DFT results

Within HSE06, a (10-11)-oriented surface of Mg2CaSb2 (P-3m1, #164) (14.2 Å thick film) is found to have a calculated band gap of 1.5 eV.
Within HSE06@PBE, a (001)-oriented surface of NbYO4 (P2/c, #13) (5.3 Å thick film) is found to have a calculated band gap of 6.1 eV. When bulk NbYO4 (C2/c) is measured, the band gap is 4.1 eV.
Within PBEsol, substitutional Si on the Sb site (Si_Sb) (site 4 of 4) in ordered AlAs0.2Sb0.8 (R3m, #160) (substitution level 1/16) is found to have a lattice constant a of 4.268 Å, a lattice constant c of 52.60 Å, a mean distance from the doped site to its 4 nearest neighbours of 2.445 Å and a change in volume per atom of -1.323 %.
A (111)-oriented surface of Si-I (film thickness: 12.6 Å, termination: H) was studied in PBE, where its surface energy relative to the bulk and H2 molecules equals 0.115 J/m².
Within PBEsol, Al3InGa4As8 (R3m) is found to have a mean electron effective mass of 0.04 electron masses.
Within PBEsol, substitutional C on the B site (C_B) (next to 2 B) in NiCoB2 (Amm2, #38) (x_C = 25%) (remark: doubtful: the average over energy may be far from the value at the Fermi level itself, and can even change the other way) is found to have a density of states within about 0.4 eV of the Fermi level of 0.482 states/eV per atom.
Within RPBE, a neutral Fe-on-Ru antisite (Fe_Ru) in FeRuS4 (P2/m, #10) ((010) biaxial strain ε = +1.5% (indexed on the ordered crystal's axes), 24 atoms per cell, elemental reference states) (remark: doubtful: it includes the strain energy of another functional's geometry) is found to have a formation energy of -0.1 eV.
The (010) surface of InGaN2 (Cm) (8.4 Å film) was studied in SCAN, where its ionization potential equals 5.7 eV.
ordered Ge0.25Si0.75 (C2/m, #12) was studied in PET-MAD-S 1.6 (machine-learned potential), where its bulk modulus equals 83 GPa.
Within RPBE, a (100)-oriented surface of Au (I4/mmm, #139) (15.2 Å thick film) is found to have a density of states within about 0.2 eV of the Fermi level of 0.298 states/eV per atom.
A (100)-oriented surface of CuAuZr2Hf2 (C2/m, #12) (16.9 Å thick film) was studied in PBE (remark: doubtful: it includes the strain energy of another functional's geometry), where its surface energy equals 2.3 J/m².
Within LDA, a 2D sheet of epsilon-InSe (layer number N = 1) is found to have a hole mass (harmonic mean over directions) of 3.713 m_e.
Within PBEsol, substitutional Ag on the Au site (Ag_Au) (5-fold site) in Al2Au2Th (Cmme, #67) (substitution level 1/12) is found to have a density of states within about 0.4 eV of the Fermi level of 0.421 states/eV per atom.
A neutral Se interstitial in Ti2ZrSSe5 (P3m1) (36-atom cell, from the pure elements) was studied in LDA (remark: doubtful: it includes the strain energy of another functional's geometry), where its formation energy equals 1.8 eV.
Within r²SCAN, BiCoZr (F-43m, #216) is found to have a formation energy of -0.4 eV per atom.
Neutral C at an interstitial site (C_i) in CrAuS2 (R-3m, #166) (cell size N_atoms = 32) was studied in PBEsol, where its largest shift of a host atom equals 1.010 Å.
ordered In0.8Al0.2As0.8Sb0.2 (I-4, #82) was studied in PBEsol+D3, where its formation energy equals -0.2 eV per atom.
Within PBEsol, a (11-20)-oriented surface of ordered GaP0.5As0.5 (P3m1, #156) (5.9 Å thick film) is found to have an electron affinity of 4.6 eV.
Within PW91, a (001)-oriented surface of cubic ScB12 (7.4 Å thick film) is found to have a density of states within about 0.2 eV of the Fermi level of 0.242 states/eV per atom.
Within PBE, a (100)-oriented surface of SnO2 (P42/nmc, #137) (10.8 Å thick film) is found to have an ionization potential of 6.7 eV. When SnO2 (rutile, P42/mnm) is measured, the ionisation energy is 8.5 eV.
Within PBE, VMoAs2 (P-3m1) is found to have a formation energy of -0.3 eV per atom.
rhombohedral Bi (R-3m, #166) was studied in optB88-vdW (remark: doubtful), where its density of states within about 0.2 eV of the Fermi level equals 0.046 states/eV per atom.
Within PBE, Zn5S2SeTe2 (Imm2) is found to have a calculated smallest direct gap of 0.962 eV.
The (110) surface of CoNiAl2 (P4/mmm) (6.1 Å film) was studied in LDA, where its density of states within about 0.2 eV of the Fermi level equals 0.618 states/eV per atom, its spin polarisation near the Fermi level equals 0.69 % and its largest spin moment on one atom equals 0.067 μB.
Within HSE06, the (100) surface of GaAl4P5 (I-4m2) (3.9 Å film) is found to have a calculated band gap of 3.0 eV.
A (110)-oriented surface of AlSb (Cmcm, #63) (4.2 Å thick film) was studied in LDA (remark: doubtful), where its work function equals 5.3 eV. As measured, AlSb (phase not stated) has a work function of 4.86 eV (single crystal, (110) face, n-type).
A sheet of BN (P-6m2) (2 layers) was studied in PBEsol (remark: doubtful), where its ionization potential equals 5.9 eV.
Within r²SCAN, a (111)-oriented surface of PbF2 (Fm-3m, #225) (6.8 Å thick film) (remark: doubtful: it includes the strain energy of another functional's geometry) is found to have a surface energy of 0.2 J/m².
Within PET-MAD-S 1.6 (machine-learned potential), CuAgBr2 (R3m, #160) is found to have an elastic constant C44 of 1.28 GPa, a Poisson's ratio (Hill average) of 0.452, a longitudinal speed of sound in a polycrystal of 2.890 km/s, a transverse speed of sound in a polycrystal of 0.855 km/s and an elastic Debye temperature of 98.09 K.
Within WC, a 2D sheet of Sb2Se2Te is found to have an electron affinity of 4.9 eV.
A (10-10)-oriented surface of ordered Ta0.5Nb0.5C (R-3m, #166) (3.7 Å thick film) was studied in PBE, where its density of states within about 0.2 eV of the Fermi level equals 0.488 states/eV per atom.
Within GLLB-SC, HfZr2TiO8 (I-4) is found to have a mean electron effective mass of 3.36 electron masses.